At the optB88-vdW level, rhombohedral Sn3In2Pd3 (#166) (pressure: 10 GPa) shows a density of states within about 0.2 eV of the Fermi level of 0.349 states/eV per atom. According to OFR2, SnAsSe2 (P21/m) (on the lattice of SnSbSe2) has a density of states within about 0.2 eV of the Fermi level of 0.240 states/eV per atom. At the MS2 level, orthorhombic IrNb5 (#65) (pressure: 4 GPa) shows a density of states within about 0.2 eV of the Fermi level of 0.573 states/eV per atom. According to DFT (r2SCAN), orthorhombic MoNbTe4 (#38) has a density of states within about 0.2 eV of the Fermi level of 0.539 states/eV per atom. According to vdW-DF2, tetragonal Ga3Ir2Fe (#123) has a density of states within about 0.2 eV of the Fermi level of 0.465 states/eV per atom. At the MS-PBEl level, MgCdCo2Ni2In2 (P-4m2) (at 4 GPa) shows a density of states within about 0.2 eV of the Fermi level of 0.480 states/eV per atom, a spin polarisation near the Fermi level of -17.96 % and a largest spin moment on one atom of 1.378 μB. At the WC level, tetragonal Sn2InAu4Sb (#139) shows a density of states within about 0.2 eV of the Fermi level of 0.422 states/eV per atom. According to DFT-PBEsol, orthorhombic WTiHf4 (#38) has a density of states within about 0.2 eV of the Fermi level of 1.287 states/eV per atom. According to DFT (LDA), α-Fe has a density of states within about 0.2 eV of the Fermi level of 0.985 states/eV per atom, a mean Fermi velocity of 4.256 10⁵ m/s, a spin polarisation near the Fermi level of 36.56 %, a largest spin moment on one atom of 2.014 μB, a magnetocrystalline anisotropy (positive for an easy axis) of 0.000 meV/atom and a magnetocrystalline anisotropy per volume (positive for an easy axis) of 0.000 MJ/m³. Measurements on it find an ordered moment of 2.2 μB (for Fe, neutron scattering) and a magnetic anisotropy constant of 0.048 MJ/m³ (298 K). According to AM05, LaNiGe (P63/mmc) has a density of states within about 0.2 eV of the Fermi level of 1.063 states/eV per atom. At the SG4 level, Cu2ZnSnSe2Te2 (C2) (+2.25% uniaxial strain along [001]) shows a density of states within about 0.2 eV of the Fermi level of 0.080 states/eV per atom. According to DFT-PBEsol, tetragonal MoZr2C2 (#127) has a density of states within about 0.2 eV of the Fermi level of 0.279 states/eV per atom. At the DFT-PBEsol level, orthorhombic Fe3Rh (#59) (remark: doubtful) shows a density of states within about 0.2 eV of the Fermi level of 1.175 states/eV per atom, a spin polarisation near the Fermi level of 18.19 %, a shear modulus (Hill average) of 133.4 GPa, a Young's modulus (Hill average) of 321.6 GPa, a largest spin moment on one atom of 1.641 μB and a Poisson's ratio (Hill average) of 0.205. At the DFT (r2SCAN) level, tetragonal Al4PdSc5 (#123) (keeping the Sc5PdGa4 lattice) (remark: doubtful) shows a density of states within about 0.2 eV of the Fermi level of 0.354 states/eV per atom. According to DFT-PBEsol, monoclinic Au4HfSc (#12) (+3% shear, axes [001] and [010]) has a density of states within about 0.2 eV of the Fermi level of 0.220 states/eV per atom, an energy relative to the unstrained cell of 5.799 meV/atom and a shear stress of 3.433 GPa. At the DFT (r2SCAN) level, tetragonal InSrBa2O (#123) shows a density of states within about 0.2 eV of the Fermi level of 0.685 states/eV per atom, a shear modulus (Hill average) of 21.16 GPa, a Young's modulus (Hill average) of 53.15 GPa, an elastic constant C11 of 58.62 GPa, an elastic constant C12 of 15.35 GPa and an elastic constant C13 of 30.01 GPa. According to DFT-PBEsol, trigonal MgMoNbC (#164) (keeping the NbMoInC lattice) has a density of states within about 0.2 eV of the Fermi level of 0.634 states/eV per atom. At the hybrid DFT (HSE06) level, hexagonal Ni3V (#194) shows a density of states within about 0.2 eV of the Fermi level of 0.488 states/eV per atom, a shear modulus (Hill average) of 103.5 GPa, a Young's modulus (Hill average) of 271.3 GPa, an elastic constant C11 of 421.8 GPa, an elastic constant C12 of 171.0 GPa and an elastic constant C13 of 136.4 GPa. According to r2SCAN-L, cubic FeSi2 (#225) (+4.5% shear, axes [110] and [001]) has a density of states within about 0.2 eV of the Fermi level of 0.861 states/eV per atom, a mean Fermi velocity of 4.001 10⁵ m/s, an energy relative to the unstrained cell of 3.046 meV/atom and a shear stress of 1.696 GPa. At the DFT-PBEsol level, tetragonal Ga6PtSr (#123) shows a density of states within about 0.2 eV of the Fermi level of 0.288 states/eV per atom. According to r2SCAN+rVV10, cubic CaSr3O (#221) has a density of states within about 0.2 eV of the Fermi level of 0.503 states/eV per atom. At the DFT (r2SCAN) level, hexagonal CuSi (#194) (remark: doubtful) shows a density of states within about 0.2 eV of the Fermi level of 0.361 states/eV per atom. At the rev-vdW-DF2 level, trigonal MoWNbS6 (#156) (under uniaxial strain of +1.5% in the [11-20] direction) shows a density of states within about 0.2 eV of the Fermi level of 0.304 states/eV per atom. According to DFT (r2SCAN), tetragonal Al2Hg5 (#139) (pressure: 2.5 GPa) has a density of states within about 0.2 eV of the Fermi level of 0.350 states/eV per atom. According to DFT (LDA), tetragonal Au2InSb (#123) has a density of states within about 0.2 eV of the Fermi level of 0.407 states/eV per atom and a mean Fermi velocity of 10.52 10⁵ m/s. At the DFT (r2SCAN) level, tetragonal MgGe2 (#139) shows a density of states within about 0.2 eV of the Fermi level of 0.404 states/eV per atom, a mean Fermi velocity of 11.70 10⁵ m/s, a shear modulus (Hill average) of 11.36 GPa, a Young's modulus (Hill average) of 31.95 GPa, an energy relative to the R-3m structure of 210.5 meV/atom and a Poisson's ratio (Hill average) of 0.406. According to WC, Ti3Fe4Ga (P4/mmm) (remark: doubtful) has a density of states within about 0.2 eV of the Fermi level of 0.601 states/eV per atom. At the hybrid DFT (HSE06) level, orthorhombic FeCeGe2 (#63) (keeping the CeFeSi2 lattice) (remark: doubtful: the k-mesh, or the interpolation on it, may be too coarse) shows a density of states within about 0.2 eV of the Fermi level of 0.597 states/eV per atom. According to DFT-PBEsol, monoclinic Ni2VSi (#11) has a density of states within about 0.2 eV of the Fermi level of 0.703 states/eV per atom. At the DFT (r2SCAN) level, tetragonal AlCuRu2 (#123) shows a density of states within about 0.2 eV of the Fermi level of 0.773 states/eV per atom, a shear modulus (Hill average) of 112.3 GPa, a Young's modulus (Hill average) of 290.1 GPa, an elastic constant C11 of 431.8 GPa, an elastic constant C12 of 75.04 GPa and an elastic constant C13 of 190.9 GPa. At the MS2 level, Hf4ZrRh (P4/mmm) (+1% uniaxial strain along [001]) shows a density of states within about 0.2 eV of the Fermi level of 1.002 states/eV per atom. At the rSCAN level, tetragonal PdPtMoSi3 (#99) (pressure: 20 GPa) shows a density of states within about 0.2 eV of the Fermi level of 0.609 states/eV per atom.